DFT results

- BaBi$_2$O$_6$ (No. 162): LDA mean electron effective mass 0.42 m_e
- LaVO$_4$ (No. 50): PET-OMAD-S (machine-learned potential) (remark: without LO-TO splitting) highest zone-center phonon frequency 790 cm-1; vs lab value: LaVO4 (P21/c): highest zone-centre phonon = 882 cm⁻¹ (single crystal, polarized Raman)
- Ba3AlO (Pm-3m): LDA bulk modulus 40 GPa
- BaZnCu2P2 (P-3m1): r2SCAN+SOC density of states within about 0.2 eV of the Fermi level 0.071 states/eV per atom
- In$_4$As$_3$Sb (No. 38): rSCAN (remark: doubtful: it includes the strain energy of another functional's geometry) formation energy -0.3 eV/atom
- InGaSe$_2$ (No. 31): LDA mean electron effective mass 0.16 m_e
- Y$_2$MnFe$_3$Al$_4$C$_2$ (No. 69): PBEsol+SOC density of states within about 0.4 eV of the Fermi level 0.637 states/eV per atom
- SnSiO$_4$ (No. 65), under an applied pressure of 10 GPa: PBEsol volume 10 Å³/atom
- ScCo$_2$In (No. 225): HSE06 bulk modulus 149 GPa
- CaAgI$_5$Br (No. 1), at the lattice parameters of SrAgI$_5$Br: r²SCAN (remark: doubtful: it relaxed to a cell whose proportions differ from the given one's by over 8%; without LO-TO splitting) highest zone-center phonon frequency 180 cm-1
- HfSn$_2$O$_6$ (No. 148), under an applied pressure of 2 GPa: r2SCAN+D3(BJ) lattice constant a 5.547 Å, lattice constant c 13.11 Å, density 7.299 g/cm³, mean distance to the nearest neighbour 2.083 Å, mean distance from the O site to its 3 nearest neighbours 2.089 Å
- PbGe$_9$ (No. 160): PBEsol volume 25 Å³/atom
- LiNaAg$_2$I$_4$ (No. 121): PBEsol transverse speed of sound in a polycrystal 0.903 km/s, elastic Debye temperature 93.02 K
- BaCaBi$_2$O$_4$I$_2$ (No. 38): r²SCAN (remark: without LO-TO splitting) highest zone-center phonon frequency 536 cm-1
- Hg2Cd3S5 (R3m): r2SCAN+D4 volume 25 Å³/atom
- Pd$_5$InP (No. 123), at the lattice parameters of Ni$_5$InP: r²SCAN phonon-limited resistivity at 300 K 6 μΩ cm
- alpha-W: LDA volume 15 Å³/atom; vs lab value: volume = 15.85 Å³/atom (298 K, diffraction)
- Ba$_3$Au$_2$Zn$_2$As$_4$ (No. 164): revPBE0 calculated smallest direct gap 0.563 eV
- Ba2SrCaTe4 (I4/mmm): PBEsol static dielectric constant 16
- LiHfIrSn (No. 216): PET-MAD-S 1.6+D3(BJ) (machine-learned potential) formation energy -0.7 eV/atom
- Cr4N (Cmmm): PBEsol lowest optical phonon at the zone centre (negative if imaginary) 59.84 cm⁻¹
- Ir3Cu (P4/mmm): HSE06 volume 14 Å³/atom
- SrGeF$_6$ (No. 225): r2SCAN+SOC formation energy -3.3 eV/atom
- Sc6Ga2O (Fm-3m): BLYP calculated band gap 0.0 eV
- TiPdCuAu (No. 119): SevenNet-0 (machine-learned potential) elastic constant C44 37.58 GPa, Poisson's ratio (Hill average) 0.423, longitudinal speed of sound in a polycrystal 4.309 km/s, transverse speed of sound in a polycrystal 1.574 km/s, elastic Debye temperature 214.5 K
- Ca$_2$SeF$_2$ (No. 164): PBEsol mean electronic relative permittivity 3.733, long-wavelength refractive index (mean over directions) 1.932, birefringence (extraordinary less ordinary index) -0.130
- MnAl$_2$Te$_4$ (No. 121), +1.12% shear, axes [001] and [110]: LDA net magnetic moment 0.0 μB/atom
- Ti$_2$SiGe$_3$ (No. 8): HSE06 density of states within about 0.2 eV of the Fermi level 0.378 states/eV per atom
- Y4In3GaSe2 (Pm): WC density of states within about 0.2 eV of the Fermi level 0.243 states/eV per atom
- TaIrCu (No. 63): r²SCAN (remark: without LO-TO splitting) highest zone-center phonon frequency 269 cm-1
- SrLaCu4Si4 (Cmmm): PBEsol (remark: doubtful) energy of mixing from SrCu2Si2 and LaCu2Si2 in the I4/mmm structure 1.427 meV/atom
- La$_2$CoNiO$_6$ (No. 148), +1.2% shear, axes [11-20] and [1-100]: r²SCAN net magnetic moment 0.3 μB/atom